crystal  symmetry  system  functional  result  measured
Gd3Pt2Ga9  Immm  -  PBE+U  a 4.257 Å; cell length b 10.13 Å; lattice parameter c 12.40 Å  -
tetragonal ordered AlP0.5As0.5  P-4m2, No. 115  -  GGA-PBEsol  a 3.943 Å; lattice parameter c 11.14 Å; volumetric mass density 3.065 g/cc; average nearest-neighbor distance 2.407 Å; distance from phosphorus to the closest atom in its first coordination shell 2.384 Å; maximum first-shell P–neighbour separation r_max 2.385 Å  -
brunogeierite (GeFe2O4)  -  -1.6% strain applied along the [111] axis  GGA-PBE  a 8.444 Å; volumetric mass density 5.482 g/cc; average nearest-neighbor distance 1.893 Å; distance from oxygen to the closest atom in its first coordination shell 1.801 Å; maximum first-shell O–neighbour separation r_max 1.801 Å; mean transverse normal strain 0.629 %  unstrained GeFe2O4 (Fd-3m): a = 8.413 Å (diffraction); unstrained GeFe2O4 (brunogeierite, Fd-3m): density = 5.51 g/cm³ (calculated from X-ray cell)
trigonal ordered In0.5Al0.5N  P3m1, No. 156  +1.5% biaxial strain parallel to (0001)  GGA-PBE  a 3.386 Å; lattice parameter c 5.454 Å; volumetric mass density 5.206 g/cc; average nearest-neighbor distance 1.978 Å; distance from nitrogen to the closest atom in its first coordination shell 1.879 Å; maximum first-shell N–neighbour separation r_max 2.208 Å  -
SnReSe4  P-3m1  at 1 GPa  rev-vdW-DF2  a 3.685 Å; lattice parameter c 11.56 Å; volumetric mass density 7.585 g/cc; average nearest-neighbor distance 2.627 Å; distance from tin to the closest atom in its first coordination shell 2.696 Å; maximum first-shell Sn–neighbour separation r_max 2.696 Å  -
La2ScAlO6  I4/m  at 4 GPa  r²SCAN  a 5.481 Å; lattice parameter c 7.845 Å; volumetric mass density 6.281 g/cc; average nearest-neighbor distance 2.024 Å; mean La-site bond distance (CN = 4) 2.481 Å  -
BaEr2FeO5  I4/mcm  -  PBE+U  a 6.520 Å; lattice parameter c 11.68 Å  -
tetragonal ordered Hf0.5Ti0.5O2  I-4m2, No. 119  -  GGA-PBE  a 3.907 Å; lattice parameter c 10.17 Å; volumetric mass density 6.213 g/cc; average nearest-neighbor distance 1.995 Å  Hf0.5Ti0.5O2 (Pbcn): density = 7.21 g/cm³